Al1 Co1 Ni1 Pt1 [Pmm2] / PET-OMat-S (machine-learned potential) (remark: without LO-TO splitting) / highest optical phonon frequency at Γ: 293 1/cm
In4Te2SeS [Fmm2], +1% biaxial strain in the (010) plane / PET-OMat-S (machine-learned potential) / strain energy: 0.978 meV atom⁻¹ / average in-plane normal stress (+ tensile, − compressive): 0.498 GPa
Au1 Co1 Fe3 Pd1 [Amm2] / DFT (PBE) / calculated electronic band gap: 0.00 eV
Co1 O2 Zn1 [P3m1], alternating spin-up and spin-down (10$\bar{1}$0) planes / DFT (PBE) / magnetization M: 0.00 μB per atom
K1 O6 Sc1 Zr2 [P4/mmm] / SevenNet-l3i5 (machine-learned potential) / atomic volume: 14.0 A^3/atom
ordered Mg$_{0.25}$Zn$_{0.75}$S [Pm], Pm-ordered, unlike-pair fraction 33% / PBE+D4 (remark: doubtful: it includes the strain energy of another functional's geometry) / E$_{f}$: -1.07 eV/atom
CuAu-ordered GaInP2 [P-4m2] / MACE-MPA-0 (machine-learned potential) / E$_{f}$: -0.31 eV/atom
AlF3 [Pm-3m] / HSE06 hybrid DFT / calculated electronic band gap: 9.94 eV; vs measured: AlF3 (R-3c): band gap = 11.0 eV (approximate value)
Ge1 S1, 2D sheet, biaxially strained in plane by +0.75% / HSE06@PBE / electron affinity: 3.07 eV
Ga2 In1 N4 Sc1 [P$\bar{4}$2m] / SevenNet-l3i5 (machine-learned potential) / atomic volume: 13.4 A^3/atom
face-centered cubic Pt / DFT (PBE) / C44: 69.44 GPa / isotropic Poisson ratio (VRH): 0.391 / speed of sound (longitudinal, polycrystalline): 3.980 km/s / transverse elastic wave velocity in the polycrystal: 1.682 km/s / Debye temperature Θ$_{D}$ from the average sound velocity: 226.5 K; vs measured: C44 = 76.5 GPa (fcc), Poisson's ratio = 0.387 (annealed), longitudinal speed of sound = 3.96 km/s (polycrystal, 293 K), transverse speed of sound = 1.7 km/s, Debye temperature = 225 K (average value)
ordered Sn$_{0.5}$Si$_{0.5}$C [P$\bar{4}$m2], +0.5% (100) biaxial strain / DFT-LDA / atomic volume: 12.7 A^3/atom
Li2 Nb1 O6 Ta1 [C2], -2.25% (001) biaxial strain / r2SCAN meta-GGA / atomic volume: 11.4 A^3/atom
Al1 B4 Fe4 Ga1 [Cmmm], FM / DFT (PBEsol) (remark: doubtful: it includes the strain energy of another functional's geometry) / E$_{f}$: -0.36 eV/atom
ZnSc2O4 [Fd-3m], +2% biaxial strain in the (001) plane, other dimensions held / r2SCAN+D3(BJ) / strain energy: 10.65 meV atom⁻¹ / average in-plane normal stress (+ tensile, − compressive): 6.957 GPa
Al2 In1 Sb3 [P3m1], under uniaxial strain of +1.5% in the [1$\bar{1}$00] direction, other dimensions fixed / GW (G₀W₀@PBE) / calculated electronic band gap: 0.82 eV
Hf1 O9 Pb3 Ti2 [P4/mmm] / HSE06 hybrid DFT / calculated minimum direct band gap: 2.898 eV
zincblende AlP / DFT (PBE) / G$_{VRH}$: 48.70 GPa / E$_{Hill}$: 121.8 GPa / C11: 126.1 GPa / C12: 59.03 GPa / C44: 62.53 GPa
Hg1 Mn4 O12 V3 [R$\bar{3}$] / PBE+U / E$_{f}$: -2.04 eV/atom
Ca1 Cd2 Hf1 Sn4 [P4/mmm] / rev-vdW-DF2 (remark: doubtful) / density of states within about 0.2 eV of the Fermi energy: 0.502 states/eV per atom
As1 Ca1 I1 Mg1 [Pmm2] / PBE+SOC / E$_{f}$: -0.96 eV/atom
Ca1 Se2 [I4/mmm] / r2SCAN meta-GGA / density ρ: 3.968 g cm⁻³ / ⟨d$_{NN}$⟩: 2.636 Å / unit-cell parameter a: 3.959 Å / lattice parameter c: 10.57 Å / average distance from the Se site to its first coordination shell: 2.428 Å
ordered Hf$_{0.5}$Ti$_{0.5}$B [P2$_{1}$/m] / AM05 (remark: doubtful: it includes the strain energy of another functional's geometry) / E$_{f}$: -0.79 eV/atom
Hf1 O6 Sn1 Zn2 [R3], under uniaxial strain of -1.5% in the [0001] direction, other dimensions fixed / SevenNet-l3i5 (machine-learned potential) / strain energy: 1.878 meV atom⁻¹ / uniaxial stress σ (positive in tension): -3.413 GPa
Ta4VC5 [R-3m], +2% biaxial strain in the (0001) plane, other dimensions held / DFT (PBE) / ⟨d$_{NN}$⟩: 2.230 Å / shortest bond length from V to its first coordination sphere: 2.190 Å / largest V–ligand distance in the first coordination shell: 2.190 Å
CsCl-type PdIn / r2SCAN meta-GGA / atomic volume: 17.5 A^3/atom
Ge4 Ta3 Zr1 [Pmm2] / PET-OMat-S (machine-learned potential) (remark: doubtful: it relaxed to a cell whose proportions differ from the given one's by over 8%) / E$_{f}$: -0.22 eV/atom
Pb5 Si1 Sn2 [P3m1] / RPBE / density of states within about 0.2 eV of the Fermi energy: 0.273 states/eV per atom
body-centered cubic W, -4.5% equibiaxial strain in (001), other strain components zero / rVV10 / calculated electronic band gap: 0.00 eV; vs measured: unstrained W (Im-3m): band gap = 0 eV (a metal, no gap)
Hf1 O8 Si1 Ti2 [Pmmm], under 5 GPa / LAK / average electron effective mass: 1.10 m0
rocksalt ScSe [Fm$\bar{3}$m] / DFT-LDA (remark: doubtful: it includes the strain energy of another functional's geometry) / relative total energy (P$\bar{3}$m1 phase taken as zero): -177.3 meV atom⁻¹
Ge3Si3N8 [R3] / HSE06@PBE / calculated minimum direct band gap: 4.691 eV